Simulation summary

SevenNet-l3i5 (machine-learned potential) run on TiVW2 (P4/mmm, tetragonal) finished: volume = 15.5 Å³/atom
r2SCAN meta-GGA run on SrMgZnGa2 (I-4m2), at 4 GPa finished: volume = 20.5 Å³/atom
r2SCAN+D3(BJ) run on SnTeSe4 (C2/m) finished: volume = 27.0 Å³/atom
HSE06 hybrid DFT run on Cl6In2LaNa (R3, rhombohedral) finished: volume = 32.9 Å³/atom
HSE06 hybrid DFT run on GaSbSn (P-3m1, trigonal), -3% axial strain in the [1-100] direction finished: volume = 30.8 Å³/atom
r2SCAN+D3(BJ) run on GaIn3SSeTe2 (Cm, monoclinic) finished: volume = 31.4 Å³/atom
PET-OMat-S (machine-learned potential) run on Ir3Zn (I4/mmm) finished: volume = 14.3 Å³/atom
DFT-LDA run on AgF2Na (P2_1/m, monoclinic) finished: volume = 12.4 Å³/atom
HSE06 hybrid DFT run on AgCuGeS3SeSr (P1, triclinic), under 4 GPa pressure (remark: doubtful: this method may have relaxed the cell to another structure than the given one) finished: volume = 20.8 Å³/atom
optB86b-vdW run on silicon ditelluride (SiTe2) (Ibam, orthorhombic), under 6 GPa pressure finished: volume = 25.9 Å³/atom
DFT-LDA run on P2RuSc6 (P-62m, hexagonal) finished: volume = 18.0 Å³/atom
HSE06 hybrid DFT run on Ag2BaSe4Si (I222, orthorhombic) finished: volume = 26.6 Å³/atom
EAM (force field) run on Al3CuTi2 (R-3m, rhombohedral), +0.75% isotropic strain within the (11-20) plane (remark: doubtful: it relaxed to a cell whose proportions differ from the given one's by over 8%) finished: volume = 16.3 Å³/atom
rVV10 run on GaInTe3 (Cmc2_1, orthorhombic) finished: volume = 33.5 Å³/atom
HSE06 hybrid DFT run on AsB3P4Sb2 (R3m, rhombohedral) finished: volume = 18.3 Å³/atom
GFN1-xTB (tight binding) run on r-boron nitride (R3m, rhombohedral), +1% isotropic strain within the (0001) plane finished: volume = 9.4 Å³/atom [experimental value: unstrained BN (F-43m): volume 5.91 Å³/atom (diffraction)]
r2SCAN+D3(BJ) run on Li2HfI6 (R-3) finished: volume = 34.0 Å³/atom
GFN1-xTB (tight binding) run on platinous sulfide (PtS) (P4_2/mmc, tetragonal), under 3 GPa pressure (remark: doubtful: it relaxed to a cell whose proportions differ from the given one's by over 8%) finished: volume = 18.2 Å³/atom [experimental value: PtS (P42/mmc) at ambient pressure: volume 18.36 Å³/atom (diffraction)]
GFN1-xTB (tight binding) run on Ga3Al2As3P2 (Cm) finished: volume = 22.5 Å³/atom
r2SCAN meta-GGA run on Ga4LuTi2 (I4/mmm, tetragonal), +1.2% axial strain in the [001] direction finished: volume = 17.3 Å³/atom
HISS run on O5Sr2Zn3 (Immm, orthorhombic) finished: volume = 12.8 Å³/atom
r2SCAN meta-GGA run on BGaPSb (I2_12_12_1, orthorhombic) finished: volume = 18.9 Å³/atom
MS-PBEl run on fluorite-type LaH2 (Fm-3m), +2% biaxial strain in the (110) plane finished: volume = 15.6 Å³/atom [experimental value: unstrained LaH2 (Fm-3m): volume 15.09 Å³/atom (diffraction)]
r2SCAN+D4 run on C4O6 (P2_1/c, monoclinic), under 2 GPa pressure finished: volume = 10.0 Å³/atom
EAM (force field) run on Ag3Cu (I4/mmm) finished: volume = 16.0 Å³/atom
HISS run on Co4Fe (I4/m, tetragonal) (remark: doubtful: it relaxed to a cell whose proportions differ from the given one's by over 8%) finished: volume = 12.3 Å³/atom
r2SCAN meta-GGA run on WPd3 (I4/mmm), +2% uniaxial strain along [110] finished: volume = 14.9 Å³/atom
rev-vdW-DF2 run on B4InP5 (R3m, rhombohedral) finished: volume = 14.4 Å³/atom
TPSS run on CGeSc3 (Pm-3m, cubic) finished: volume = 17.4 Å³/atom
DFT (PBEsol) run on SrCaAl2Si2O8F2 (C2) finished: volume = 11.1 Å³/atom
r2SCAN meta-GGA run on O5PTa (P4/nmm, tetragonal) finished: volume = 11.9 Å³/atom [experimental value: O5PTa (P21/c): volume 14.08 Å³/atom (diffraction)]
DFT (PBEsol) run on InGa2N2As (Imm2), +0.75% biaxial strain in the (001) plane finished: volume = 16.0 Å³/atom